formula & symmetry & case & experiment & theory & theoretical minimum vertical gap between the valence and conduction bands [eV] \\
\hline
Tl6SI4 & P4/mnc & - & band gap 2.04 eV & HSE06, corrected for spin-orbit coupling & 2.10 \\
kesterite CZGS & - & at the r2SCAN geometry & band gap 2.25 eV (single crystal, spectroscopic ellipsometry at room temperature) & r²SCAN0 & 2.81 \\